Simulation summary

lithium nickel titanium oxide (LiNiTiO4) (Imma); r2SCAN+U; density: 4.17 g cm⁻³
cerium silicide (CeSi2) (P6/mmm); BEEF-vdW; net magnetic moment μ: 0.0 Bohr magnetons per atom
actinium thorium tin sulfide (Ac2ThSnS3) (Cc); r2SCAN+rVV10; average volume per atom: 27 Å^3/atom
MgVGe (I4/mmm); r2SCAN; net magnetic moment μ: 0.0 Bohr magnetons per atom
CsLuTe2 (P63/mmc); r2SCAN+rVV10; density: 6.26 g cm⁻³; ΔE vs. competing phases: -75 meV per atom; atomization energy per atom: 4.17 eV per atom
lithium magnesium manganese oxide (LiMg2MnO4) (P4/mmm); r2SCAN+U; calculated bandgap energy: 0.0 eV
rubidium zirconium fluoride (Rb3ZrF7) (Fmm2); r2SCAN; calculated bandgap energy: 6.2 eV
thallium indium selenide (TlInSe2) (Cmc21); optB86b-vdW; density: 6.32 g cm⁻³; vs experimental value: TlInSe2 (tetragonal, I4/mcm): density = 7.18 g/cm³ (single crystal, 293 K)
LaMnNi4 intermetallic (P6/mmm); PBE; net magnetic moment μ: 0.0 Bohr magnetons per atom
rubidium molybdenum iodide (RbMoI4) (P21/m); r2SCAN+rVV10; maximum local magnetic moment: 2.14 Bohr magnetons; spontaneous magnetization: 0.00 T; min(E_non-FM) − EFM: -197 meV per magnetic atom
lithium platinum lead silicide (Li4Pt2PbSi) (I-42d); r2SCAN; density: 9.24 g cm⁻³; ΔE vs. competing phases: 2 meV per atom; atomization energy per atom: 3.77 eV per atom; density of states at the Fermi energy: 0.29 per eV per atom
BaF4S2Sr3 (Pm); HSE06; enthalpy of formation: -3.3 eV per atom
H2NbSe4Ta (P-6m2); r2SCAN+rVV10; average volume per atom: 17 Å^3/atom
palladium mercury germanide (Pd2HgGe) (Cmcm); r2SCAN; average volume per atom: 17 Å^3/atom
rubidium potassium gold sulfide (RbKAu2S6) (C2); HSE06; calculated bandgap energy: 2.7 eV
Br4GeMg2Te (P-3m1); r2SCAN+rVV10; average volume per atom: 27 Å^3/atom
LiHf2Al3 (R-3m); r2SCAN; average volume per atom: 17 Å^3/atom
orthorhombic LaFeO3 (Pnma), transition: Néel; r2SCAN+U linear response, Monte Carlo; Néel temperature from linear-response theory: 568 K; vs experimental value: Néel temperature = 750 K (thermomagnetic analysis)
SrIF (P4/nmm); PBE0; average volume per atom: 29 Å^3/atom
Co2GeLi2O5 (P-1); r2SCAN+U; net magnetic moment μ: 0.3 Bohr magnetons per atom
CCl2Ta2 (R-3m), nonmagnetic calculation; r2SCAN+rVV10; density: 9.40 g cm⁻³; atomization energy per atom: 6.46 eV per atom; density of states at the Fermi energy: 0.25 per eV per atom
strontium magnesium tantalum oxide (Sr3MgTa2O9) (P-3m1); r2SCAN; net magnetic moment μ: 0.0 Bohr magnetons per atom
Bi2IO4Yb (P4/mmm); r2SCAN; net magnetic moment μ: 0.0 Bohr magnetons per atom; vs experimental value: saturation moment per atom = 0.225 μB (tetragonal P4/mmm, powder, in a saturating field, 0.4 K, isothermal magnetization up to 70 kOe)
osmium gallium germanide (Os3Ga2Ge3) (P-4n2); HSE06; calculated bandgap energy: 1.5 eV